compound, space group, case, method, result, measured
monoclinic Pt2Co3Fe, P2/m, -, GGA-PBEsol, lattice constant a 4.457 Å; lattice constant b 2.628 Å; lattice constant c 6.309 Å; density 14.00 g/cm³; mean distance to the nearest neighbour 2.510 Å; β of the conventional cell 91.91 °, -
CaCN2, R-3m, -, r²SCAN, lattice constant a 3.689 Å; lattice constant c 14.83 Å; density 2.284 g/cm³; mean distance to the nearest neighbour 1.539 Å; mean distance from Ca to its 6 nearest neighbours 2.465 Å, "a = 3.67, c = 14.85 Å (CsCl2I type), density 2.29 g/cm³ (trigonal, 293 K)"
rhombohedral PdRaCl6, R-3m, -, r²SCAN, lattice constant a 9.499 Å; lattice constant c 8.176 Å; density 4.250 g/cm³; mean distance to the nearest neighbour 2.455 Å, -
MnP-type NiSi, -, -, r²SCAN, lattice constant a 5.091 Å; lattice constant b 3.361 Å; lattice constant c 5.562 Å; density 6.056 g/cm³; mean distance to the nearest neighbour 2.263 Å, "a = 5.18, b = 3.34, c = 5.62 Å (diffraction, on the paper's own axes), density 5.86 g/cm³ (B31 (MnP type))"
orthorhombic AlSc2N3, Immm, -, GGA-PBEsol, lattice constant a 3.061 Å; lattice constant b 4.419 Å; lattice constant c 9.157 Å; density 4.261 g/cm³; mean distance to the nearest neighbour 2.126 Å, -
YZrIr2Al, I-4m2, +2.4% uniaxial strain along [001], r²SCAN, lattice constant a 4.091 Å; lattice constant c 11.94 Å; density 9.836 g/cm³; mean distance to the nearest neighbour 2.745 Å; shortest distance from Al to its first shell of neighbours 2.638 Å; longest distance from Al to its first shell of neighbours 2.893 Å, -
wurtzite CdS, P6_3mc, -2% uniaxial deformation along [0001], r²SCAN, lattice constant a 4.192 Å; lattice constant c 6.631 Å; density 4.755 g/cm³; mean distance to the nearest neighbour 2.541 Å; shortest distance from S to its first shell of neighbours 2.541 Å; longest distance from S to its first shell of neighbours 2.542 Å, "unstrained CdS (greenockite, hexagonal, P63mc): density 4.82 g/cm³; unstrained CdS (wurtzite, P63mc): a = 4.137 Å (300 K)"
orthorhombic TiAuAgCs2S4, C222, pressure: 0.5 GPa, r²SCAN, lattice constant a 5.919 Å; lattice constant b 13.80 Å; lattice constant c 6.042 Å; density 5.026 g/cm³; mean distance to the nearest neighbour 2.616 Å; shortest distance from Ag to its first shell of neighbours 2.556 Å, -
monoclinic SnGe3C2, Cm, -, r²SCAN, lattice constant a 11.98 Å; lattice constant b 3.333 Å; lattice constant c 5.391 Å; density 6.060 g/cm³; mean distance to the nearest neighbour 1.907 Å; β of the conventional cell 113.3 °, -
trigonal PbLaSbO6, P312, pressure: 5 GPa, r²SCAN, lattice constant a 5.434 Å; lattice constant c 5.055 Å; density 7.244 g/cm³; mean distance to the nearest neighbour 2.053 Å; shortest distance from Pb to its first shell of neighbours 2.154 Å; longest distance from Pb to its first shell of neighbours 2.154 Å, -
orthorhombic Al3NPAs, Imm2, -, r²SCAN, lattice constant a 3.676 Å; lattice constant b 3.679 Å; lattice constant c 15.14 Å; density 3.257 g/cm³; mean distance to the nearest neighbour 2.183 Å; shortest distance from N to its first shell of neighbours 2.025 Å, -
hexagonal NaSe, P6_3/mmc, -, r²SCAN, lattice constant a 4.652 Å; lattice constant c 10.76 Å; density 3.360 g/cm³; mean distance to the nearest neighbour 2.725 Å, "a = 4.685, c = 10.53 Å (Li2O2 type, X-ray diffraction), density 3.35 g/cm³ (Li2O2 type)"
rhombohedral TiPbSc2O6, R3, biaxially strained by +3.6% in the (0001) plane, r²SCAN, lattice constant a 5.633 Å; lattice constant c 14.16 Å; density 5.647 g/cm³; mean distance to the nearest neighbour 2.071 Å; shortest distance from Ti to its first shell of neighbours 1.964 Å; longest distance from Ti to its first shell of neighbours 2.077 Å, -
trigonal FeV2, P-3m1, pressure: 2.5 GPa, r²SCAN, lattice constant a 4.059 Å; lattice constant c 4.959 Å; density 7.403 g/cm³; mean distance to the nearest neighbour 2.459 Å, -
orthorhombic SnCdPAs, I2_12_12_1, -, r²SCAN, lattice constant a 6.000 Å; lattice constant b 6.062 Å; lattice constant c 11.83 Å; density 5.204 g/cm³; mean distance to the nearest neighbour 2.568 Å, -
rhombohedral LuLi2O6I, R-3, pressure: 8 GPa, r²SCAN, lattice constant a 5.031 Å; lattice constant c 14.50 Å; density 6.454 g/cm³; mean distance to the nearest neighbour 1.899 Å, -